DFT results

When SrHOI (P63mc) (pressure: 3 GPa) is calculated with r2SCAN, the volumetric strain is -7.285 %.
We ran EAM (force field) on B2 CoFe (Pm-3m) and found that its cell volume per atom is 11 Å³ per atom. Measurements on CoFe (Pm-3m) find a volume of 11.66 Å³/atom (diffraction).
We ran HSE06 on Co2As2O7 (C2/m) (pressure: 15 GPa) (remark: doubtful: the run may have ended in a false, metastable or unconverged electronic or spin state) and found that its lowest q = 0 optical phonon frequency ν_opt (minus sign if imaginary) is -513.1 cm-1.
When Cs2Na2Cd2Te3Se (C2) is calculated with r2SCAN, the lowest q = 0 optical phonon frequency ν_opt (minus sign if imaginary) is 36.24 cm-1, the mean electronic dielectric constant ε∞ is 5.121 and the direction-averaged n(0) is 2.263.
When Ag4CuSi (P4/mmm) is calculated with PET-OMat-S (machine-learned potential) (remark: without LO-TO splitting), the highest optical phonon frequency at Γ is 254 cm-1.
We ran PBEsol on SnGeSi (P3m1) and found that its formation energy from the elements is 0.1 eV/atom.
We ran PBEsol on CaZn4S4Se (R3m) and found that its formation energy from the elements is -1.0 eV/atom.
We ran PBEsol on Mg2Be3S4Se (Imm2) (remark: without LO-TO splitting) and found that its highest optical phonon frequency at Γ is 593 cm-1.
When Ti4WCu3 (P4/mmm) is calculated with HSE06, the mean density of states in a window of roughly ±0.2 eV centred on EF is 0.522 states/eV per atom, the near-EF spin polarization is -1.09 % and the maximum spin magnetic moment on a single atom is 1.041 Bohr magnetons.
We ran PBEsol on Ti2RhPtGa2 (P-6m2) (+0.8% biaxial strain in the (0001) plane) and found that its mean density of states in a window of roughly ±0.2 eV centred on EF is 0.539 states/eV per atom, its E_strained − E_unstrained is 1.937 meV per atom and its average in-plane stress (tensile positive) is 2.765 GPa.
When KLaSe2 (P-3m1) is calculated with PBEsol, the compression modulus is 33 GPa.
We ran PET-OMAD-S (machine-learned potential) on Pd4Se (P-421c) (under uniaxial strain of +1.2% in the [001] direction) (remark: without LO-TO splitting) and found that its highest optical phonon frequency at Γ is 232 cm-1.
We ran LDA on In3B2As5 (Imm2) and found that its calculated band gap Eg is 0.0 eV.
When BaLa2Hg3 (P4/mmm) is calculated with PET-OMAD-S (machine-learned potential), the G_VRH is 12.30 GPa, the VRH Young's modulus is 33.74 GPa, the C11 is 50.84 GPa, the C12 is 40.32 GPa, the C13 is 40.10 GPa and the C33 is 52.51 GPa.
We ran r2SCAN on Pd3Pt5Ag (Imm2) and found that its mean density of states in a window of roughly ±0.4 eV centred on EF is 1.366 states/eV per atom, its highest Gamma-point phonon wavenumber of the calculated cell is 195.0 cm-1 and its excess enthalpy over a mechanical mixture of I4/mmm Pt8Ag and I4/mmm Pd8Ag is -18.64 meV per atom.
We ran AM05 on Pt2Si (I4/mmm) and found that its mean density of states in a window of roughly ±0.2 eV centred on EF is 0.249 states/eV per atom and its average electron speed at the Fermi level is 10.47 10⁵ m/s.